1. tungsten disilicide (space group P6_422), using the CrSi2 cell parameters: PBE (remark: without LO-TO splitting) highest optical phonon frequency at Γ 502 cm⁻¹; vs lab value: WSi2 (I4/mmm): highest zone-centre phonon 450 cm⁻¹ (film, Raman scattering)
2. GaBiO3 (space group P6_3/mmc): vdW-DF2 (remark: without LO-TO splitting) highest optical phonon frequency at Γ 616 cm⁻¹
3. CaCl2 (space group Fm-3m), +2% biaxial strain in the (001) plane: PBEsol (remark: without LO-TO splitting) highest optical phonon frequency at Γ 199 cm⁻¹
4. InYN2 (space group P4/mmm): PET-OMAD-S (machine-learned potential) (remark: without LO-TO splitting) highest optical phonon frequency at Γ 467 cm⁻¹